| compound | space group | case | method | remark | result | measured |
|---|---|---|---|---|---|---|
| LiCaHGeO4 | P21 | on the lattice of LiCaHSiO4 | PBE+D3(BJ) | - | computed band-gap energy 4.3 eV | - |
| Al4Se3S | P3m1 | +3% biaxial strain in the (0001) plane | HSE06@PBE | - | computed band-gap energy 1.7 eV | - |
| Sb2S3 | C2/m | under biaxial strain of +1.5% in the (001) plane | MACE-MPA-0+D3(BJ) (machine-learned potential) | - | strain energy per atom 1.737 meV per atom; mean in-plane normal stress in the tension-positive convention 0.743 GPa | - |
| GaAlO3 | R3m | - | TPSS | - | volume per atom 10 Å^3/atom | - |
| nickeline (NiAs) | - | under 5 GPa | DFT (PBEsol) | - | volume per atom 13 Å^3/atom | NiAs (P63/mmc) at ambient pressure: volume 14.07 Å³/atom (diffraction) |
| Rb4Mg3MnF12 | R-3m | - | PBE+U | - | volume per atom 16 Å^3/atom | - |
| CuAu-ordered In0.5Ga0.5P | - | +0.75% [110] uniaxial strain | DFT (PBEsol) | - | unit-cell parameter a 3.998 Å; c-axis lattice parameter 5.676 Å; crystal density 4.510 g/cc; average nearest-neighbor distance ⟨dNN⟩ 2.419 Å; shortest In nearest-neighbour distance 2.523 Å; maximum first-shell bond length around indium 2.523 Å | - |
| GeSe | - | nanosheet, +1.5% uniaxial strain along the shortest lattice vector | DFT (PBEsol) | - | unit-cell parameter a 4.001 Å; cell parameter along the b axis 4.010 Å; average nearest-neighbor distance ⟨dNN⟩ 2.502 Å; vertical height h between the lowest and highest atoms 2.651 Å; shortest Se nearest-neighbour distance 2.502 Å; maximum first-shell bond length around selenium 2.690 Å | - |
| K2CuMnF6 | Fm-3m | - | LAK | doubtful: it includes the strain energy of another functional's geometry | ΔHf -2.9 eV per atom | - |
| ordered Mg0.5Zn0.5S0.5Se0.5 | P3m1 | - | r2SCAN+rVV10 | - | CBM effective mass 0.21 m0 | - |
| Hf3N2 | R3m | under biaxial strain of -1.6% in the (10-10) plane | DFT (PBEsol) | - | electronic density of states near the Fermi level (within about 0.2 eV) 0.566 states/eV per atom; strain energy per atom 9.656 meV per atom; mean in-plane normal stress in the tension-positive convention -7.404 GPa | - |
| α-TiNBr | Pmmn | - | PBE+D3(BJ) | doubtful | CBM effective mass 0.29 m0 | - |
| Ge3S2Se | P-3m1 | - | optB88-vdW | - | wavenumber of the lowest-lying optical phonon at the Brillouin zone centre (negative if imaginary) -108.9 cm-1 | - |
| InBiSTe2 | - | nanosheet | DFT-LDA | doubtful: it includes the strain energy of another functional's geometry | ΔHf -0.2 eV per atom | - |
| WTi2VSi4 | Pmm2 | - | AM05 | doubtful: it includes the strain energy of another functional's geometry | ΔHf -0.5 eV per atom | - |
| TaNbP2 | Pmc21 | - | PET-OMat-S (machine-learned potential) | - | E − E(Pmm2 ordering) -0.176 meV per atom | - |
| anatase TiO2 | I41/amd | under biaxial strain of -2% in the (001) plane | GFN1-xTB (tight binding) | - | volume per atom 10 Å^3/atom | unstrained TiO2 (I41/amd): volume 11.36 Å³/atom (diffraction) |
| GeBi2Te4 | - | nanosheet, biaxial strain ε∥ = +3% | HSE06@PBE | - | computed band-gap energy 1.1 eV | - |
| CuAsBr4 | C2/m | at 1 GPa | MACE-MPA-0+D3(BJ) (machine-learned potential) | - | volume per atom 25 Å^3/atom | - |
| HfPtS4 | P2/m | - | DFT-LDA | - | wavenumber of the lowest-lying optical phonon at the Brillouin zone centre (negative if imaginary) -98.36 cm-1 | - |
| Ga2AlNAs2 | I-4m2 | - | DFT (PBE) | - | volume per atom 19 Å^3/atom | - |
| ordered WSe1.5Te0.5 | Imm2 | - | PBE+D3(BJ) | - | ΔHf -0.4 eV per atom | - |
| ordered LiTa0.5Nb0.5S3 | R3 | - | MACE-MPA-0 (machine-learned potential) | without LO-TO splitting | highest phonon wavenumber at q = 0 (without LO–TO splitting) 432 cm-1 | - |
| La2O2Te | I4/mmm | - | HSE06 hybrid DFT | - | computed lowest direct bandgap 3.073 eV | - |